First-principles data

| formula | space group | case | functional | remark | volume [Å³/atom] | lab value |
|---|---|---|---|---|---|---|
| CoRu6Cu5 | Immm | - | PET-OMat-S (machine-learned potential) | - | 12.9 | - |
| TaMoSi2C4 | P3m1 | - | r²SCAN+SOC | - | 12.0 | - |
| PdCu2Cr | Fm-3m, no. 225 | - | DFT (PBEsol) | not the ground state | 13.0 | - |
| Y3RuSn3Ge2 | P-62m | - | r²SCAN+SOC | - | 22.4 | - |
| Pt7Ge | Fm-3m, no. 225 | +1% uniaxial strain along [110] | GFN1-xTB (tight binding) | - | 16.4 | - |
| epsilon-Ag3Sn | Pmmn | - | DFT (PBEsol) | - | 18.2 | volume 18.49 Å³/atom (diffraction) |
| TaHfSe4 | P-3m1, no. 164 | - | r²SCAN+D3(BJ) | - | 23.5 | - |
| Zn3N2 | R-3c, no. 167 | - | r2SCAN meta-GGA | doubtful | 11.3 | - |
| Al6GaNSb6 | Cm, no. 8 | - | MACE-MPA-0 (machine-learned potential) | - | 26.4 | - |
| Zr2TaTe6 | C2/m | - | r²SCAN+rVV10 | - | 29.7 | - |
| Y4Au3Zn | P4/mmm | -1% biaxial strain in the (001) plane | DFT (PBEsol) | - | 22.0 | - |
| Co3CrV4 | P4/mmm, no. 123 | +1% biaxial strain in the (001) plane | SevenNet-l3i5 (machine-learned potential) | - | 12.1 | - |
| NiMnFe8 | P3m1, no. 156 | - | r2SCAN meta-GGA | - | 12.3 | - |
| AlNiCo2 | Fm-3m, no. 225 | +1.6% uniaxial strain along [111] | BEEF-vdW | - | 11.6 | - |
| Pt2PbGa2 | P63/mmc | - | HSE06 hybrid DFT | - | 19.3 | - |
| CdI2-type SnSe2 | - | - | DFT-LDA | - | 24.7 | volume 25.64 Å³/atom (diffraction) |